formula	space group	observed	theory	aggregate compressional wave velocity V_P [km s⁻¹]	polycrystalline transverse sound velocity [km s⁻¹]	Debye temperature from elastic constants [K]
Sc3InGa2N6	R3	-	r2SCAN+D3(BJ)	6.896	3.444	485.2
galena (PbS)	-	longitudinal speed of sound = 3.649 km/s (295 K, Voigt-Reuss-Hill average of measured elastic constants), transverse speed of sound = 1910 m/s (NaCl type), Debye temperature = 227 K (cubic, single crystal)	DFT-PBE	3.548	2.015	221.8
cubic SrTiO3	Pm-3m	longitudinal speed of sound = 8.029 km/s (perovskite, cubic, 298 K, Hill average of single-crystal constants, ultrasonic pulse), transverse speed of sound = 4.78 km/s (perovskite structure, polycrystal), Debye temperature = 490 K	optB88-vdW	8.122	4.776	686.4
K4Ag2AsP	Amm2	-	DFT-PBE	3.251	1.780	190.1
ordered In0.75Ga0.25P	P-43m	-	DFT-PBE	4.947	2.783	315.3
ordered Al0.5Ga0.5H3	Imma	-	DFT-PBEsol	6.362	4.079	585.2
GaSb	-	longitudinal speed of sound = 4.3 km/s, transverse speed of sound = 2.52 km/s, Debye temperature = 266 K (zincblende, 300 K)	PET-OMAD-S (machine-learned potential)	3.861	2.172	235.5
ZnCdAl4O8	F-43m	-	DFT-PBE	7.760	4.081	623.5
Si3As4	P-43m	-	PET-OMAD-S (machine-learned potential)	5.198	3.093	368.8
Ti4Ni4Si3Ge	P-43m	-	DFT-PBEsol	7.220	4.140	566.4
In4GaSb3As2	Cm	-	SevenNet-0 (machine-learned potential)	3.291	1.602	168.2
SnS2	Fd-3m	-	DFT-PBE	4.141	2.449	278.2
CsRb5O6	Imm2	-	DFT-PBEsol	3.194	1.567	186.1
ZnCdSn2O6	R3	-	PBE+D3(BJ)	5.341	2.493	361.2
Si6SnGe5	P31m	-	PET-OMat-S (machine-learned potential)	5.786	3.474	403.2
zinc-blende Si0.5Ge0.5	-	-	DFT-PBEsol	6.320	3.812	453.0
Al3In2As3Sb2	Cm	-	PET-MAD-S 1.6 (machine-learned potential)	4.471	2.465	270.5
KNa2N9	C2/m	-	DFT-PBEsol	4.109	1.767	235.3
In3Al3SbP3As2	Cm	-	MACE-MPA-0+D3(BJ) (machine-learned potential)	5.066	2.599	296.2
rock-salt PbSe	Fm-3m	longitudinal speed of sound = 3220 m/s (NaCl type), transverse speed of sound = 1760 m/s (NaCl type), Debye temperature = 138 K (cubic, single crystal)	rVV10+SOC	3.240	1.805	192.1
In4AsP2N	P-42m	-	PET-MAD-S 1.6 (machine-learned potential)	4.595	2.327	271.6
Al2InGa3Sb6	P31m	-	MACE-MPA-0 (machine-learned potential)	4.032	2.199	233.0
zinc-blende InP	F-43m	longitudinal speed of sound = 5.13 km/s (zincblende, 300 K), transverse speed of sound = 3.1 km/s, Debye temperature = 321 K	DFT-PBE	4.716	2.615	291.0
zinc-blende AlAs	F-43m	longitudinal speed of sound = 5.7 km/s (approximate, derived from GaAs/AlAs superlattice line frequencies with elastic model, along growth axis, Raman folded acoustic phonons), Debye temperature = 416 K (single crystal)	RPBE+D3	5.856	3.326	385.9
vacancy-ordered double perovskite Rb2SnCl6	Fm-3m	-	DFT-r2SCAN	2.788	1.571	168.7
LiGaGe	F-43m	-	DFT-r2SCAN	4.947	3.031	382.4
zinc-blende AlN	-	AlN (P63mc): transverse speed of sound = 6.4 km/s (from the single-crystal elastic constants), Debye temperature = 1000 K (calorimetric, Debye fit to Cp over wide temperature range); AlN (wurtzite, P63mc): longitudinal speed of sound = 10127 m/s	PET-OMat-S (machine-learned potential)	10.58	6.268	939.0
SnSi7GeC7	R3m	-	MACE-MPA-0 (machine-learned potential)	8.187	4.559	654.2
K4Se5S	Cm	-	DFT-PBEsol	3.086	1.774	190.8
Si	-	longitudinal speed of sound = 9.2 km/s, transverse speed of sound = 5.34 km/s, Debye temperature = 645 K (diamond, 300 K)	DFT-PBEsol	8.697	5.141	623.3
In5GaAsSb5	Cm	-	PET-OMat-S (machine-learned potential)	3.466	1.905	194.8
3C-SiC	F-43m	longitudinal speed of sound = 11.2 km/s (cubic), Debye temperature = 1200 K (3C, quoted as acoustic-phonon Debye temperature, approximate); SiC (phase not stated): transverse speed of sound = 7.6 km/s (macroscopically isotropic)	DFT-r2SCAN	12.45	7.964	1196